First-principles data

compound	space group	case	functional	remark	result	experimental value
PdCrO<sub>2</sub>	#12	+3% uniaxial strain parallel to [010]	DFT (r2SCAN)	-	near-Fermi-level density of states (DOS, window half-width ≈ 0.4 eV) 0.148 states/eV per atom; largest single-site spin moment (m<sub>max</sub>) 2.255 Bohr magnetons	unstrained PdCrO2 (delafossite, R-3m): ordered moment = 2.2 μB (single crystal, for Cr, 2 K, single-crystal neutron diffraction)
Ta<sub>2</sub>NbWCo<sub>12</sub>	#139	biaxially strained by +0.8% in the (001) plane	DFT (PBEsol)	-	near-Fermi-level density of states (DOS, window half-width ≈ 0.4 eV) 0.990 states/eV per atom; strain energy per atom 2.010 meV atom⁻¹; average of the two in-plane principal stresses (tension taken as positive) 3.481 GPa	-
HfNb2TiSi8	Cm	-	DFT (PBEsol)	-	near-Fermi-level density of states (DOS, window half-width ≈ 0.4 eV) 0.397 states/eV per atom	-
AgCu<sub>6</sub>In<sub>5</sub>	#156	pressurized to 8 GPa	DFT (r2SCAN)	-	near-Fermi-level density of states (DOS, window half-width ≈ 0.4 eV) 0.319 states/eV per atom	-
SrLa	Cmmm	-	DFT (PBE)	-	near-Fermi-level density of states (DOS, window half-width ≈ 0.4 eV) 1.640 states/eV per atom	-
Ti2Ni	Fd-3m	at 6 GPa	DFT (r2SCAN)	doubtful: the average over energy may be far from the value at the Fermi level itself, and can even change the other way	near-Fermi-level density of states (DOS, window half-width ≈ 0.4 eV) 1.231 states/eV per atom	-
Hf<sub>3</sub>CoNiSi<sub>3</sub>	#38	biaxially strained by +0.8% in the (001) plane	DFT (PBE)	-	near-Fermi-level density of states (DOS, window half-width ≈ 0.4 eV) 0.623 states/eV per atom; strain energy per atom 1.652 meV atom⁻¹; average of the two in-plane principal stresses (tension taken as positive) 1.977 GPa	-
InGaSiO<sub>4</sub>	#12	-	AM05	-	near-Fermi-level density of states (DOS, window half-width ≈ 0.4 eV) 0.161 states/eV per atom	-
Nb3S4	P63/m	-	revPBE	doubtful	near-Fermi-level density of states (DOS, window half-width ≈ 0.4 eV) 0.384 states/eV per atom	-
MgTi<sub>11</sub>Si<sub>8</sub>	#83	+1.6% biaxial strain in (001), no Poisson relaxation	DFT-LDA	-	near-Fermi-level density of states (DOS, window half-width ≈ 0.4 eV) 0.765 states/eV per atom	-
HfV4C3	P63/mmc	at 5 GPa	rSCAN	-	near-Fermi-level density of states (DOS, window half-width ≈ 0.4 eV) 0.644 states/eV per atom	-
WZr2SnTe8	Pm	at 4 GPa	r²SCAN+rVV10	-	near-Fermi-level density of states (DOS, window half-width ≈ 0.4 eV) 0.430 states/eV per atom	-
MnPtAs	#189	AFM stacking of FM (0001) layers	DFT (PBE)	-	near-Fermi-level density of states (DOS, window half-width ≈ 0.4 eV) 0.533 states/eV per atom; largest single-site spin moment (m<sub>max</sub>) 3.677 Bohr magnetons; E − E<sub>FM</sub> (FM-initialized reference) 5.72 meV per Mn atom	-
NiCo<sub>3</sub>Si<sub>8</sub>	#65	-	DFT (PBEsol)	-	near-Fermi-level density of states (DOS, window half-width ≈ 0.4 eV) 0.270 states/eV per atom	-
ordered Hf<sub>0.5</sub>Zr<sub>0.5</sub>Mo<sub>2</sub>N<sub>3</sub>	#146	biaxially strained by +1.6% in the (0001) plane	BLYP	-	near-Fermi-level density of states (DOS, window half-width ≈ 0.4 eV) 0.461 states/eV per atom	-
ordered Fe<sub>2</sub>As<sub>0.5</sub>P<sub>0.5</sub>	#11	ferromagnetic order	DFT (r2SCAN)	-	near-Fermi-level density of states (DOS, window half-width ≈ 0.4 eV) 0.856 states/eV per atom; spin polarization around the Fermi energy -39.78 %; largest single-site spin moment (m<sub>max</sub>) 2.727 Bohr magnetons	-
thiospinel iron indium sulfide	-	nonmagnetic calculation	DFT (r2SCAN)	-	near-Fermi-level density of states (DOS, window half-width ≈ 0.4 eV) 0.793 states/eV per atom	-
ZrPd<sub>6</sub>Ge<sub>3</sub>Si<sub>3</sub>	#187	-	DFT (PBEsol)	-	near-Fermi-level density of states (DOS, window half-width ≈ 0.4 eV) 0.491 states/eV per atom	-
Cu<sub>6</sub>InAuS<sub>4</sub>	#148	-	DFT (PBE)	doubtful	near-Fermi-level density of states (DOS, window half-width ≈ 0.4 eV) 0.211 states/eV per atom	-
Cs<sub>4</sub>AgInH<sub>8</sub>	#65	-	RPBE	doubtful	near-Fermi-level density of states (DOS, window half-width ≈ 0.4 eV) 0.356 states/eV per atom	-
CsNa<sub>2</sub>	#194	-	DFT (PBE)	-	near-Fermi-level density of states (DOS, window half-width ≈ 0.4 eV) 0.593 states/eV per atom	-
Mo3ReS5Se3	P3m1	+2.4% uniaxial strain along [11-20], other dimensions held	DFT-LDA	-	near-Fermi-level density of states (DOS, window half-width ≈ 0.4 eV) 0.318 states/eV per atom	-
ZrMo<sub>3</sub>Te<sub>8</sub>	#6	+2.4% [001] uniaxial strain, lateral dimensions fixed	DFT (r2SCAN)	-	near-Fermi-level density of states (DOS, window half-width ≈ 0.4 eV) 0.496 states/eV per atom	-
Pb3C2Ge	P3m1	-	rev-vdW-DF2	-	near-Fermi-level density of states (DOS, window half-width ≈ 0.4 eV) 0.369 states/eV per atom	-
ordered Mo<sub>0.5</sub>W<sub>0.5</sub>AlN<sub>2</sub>	#156	+1.5% uniaxial strain parallel to [0001]	DFT (PBEsol)	-	near-Fermi-level density of states (DOS, window half-width ≈ 0.4 eV) 0.574 states/eV per atom; strain energy per atom 3.445 meV atom⁻¹; uniaxial stress (tension positive) 6.976 GPa	-
W<sub>2</sub>MoS<sub>9</sub>	#65	-	DFT-LDA	-	near-Fermi-level density of states (DOS, window half-width ≈ 0.4 eV) 0.626 states/eV per atom	-
Ge<sub>8</sub>Si<sub>7</sub>C	#8	pressurized to 6 GPa	DFT (PBEsol)	-	near-Fermi-level density of states (DOS, window half-width ≈ 0.4 eV) 0.083 states/eV per atom	-
ordered LiGaS<sub>0.75</sub>Se<sub>1.25</sub>	#156	fixed In<sub>4</sub>Ga<sub>4</sub>S<sub>3</sub>Se<sub>5</sub> cell	PBE+D3(BJ)	-	near-Fermi-level density of states (DOS, window half-width ≈ 0.4 eV) 0.299 states/eV per atom	-
TaNbB2	P21/m	P21/m order with 40% unlike pairs	DFT (PBEsol)	-	near-Fermi-level density of states (DOS, window half-width ≈ 0.4 eV) 0.219 states/eV per atom; energy relative to the ordered Amm2 structure 1.108 meV atom⁻¹	-
Hf<sub>3</sub>Ta<sub>2</sub>S<sub>2</sub>Se<sub>8</sub>	#8	-	DFT (PBE)	-	near-Fermi-level density of states (DOS, window half-width ≈ 0.4 eV) 0.321 states/eV per atom	-
PtSeTe	#156	P3m1 ordered phase, 100% dissimilar pairs	r²SCAN+D3(BJ)	-	near-Fermi-level density of states (DOS, window half-width ≈ 0.4 eV) 0.272 states/eV per atom; total energy with respect to the P-3m1 configuration with 50% unlike-atom pairs -15.40 meV atom⁻¹	-
PbSi<sub>2</sub>Ge<sub>3</sub>	#8	-	DFT (PBE)	-	near-Fermi-level density of states (DOS, window half-width ≈ 0.4 eV) 0.094 states/eV per atom; G<sub>Hill</sub> 36.60 GPa; E<sub>VRH</sub> 89.85 GPa	-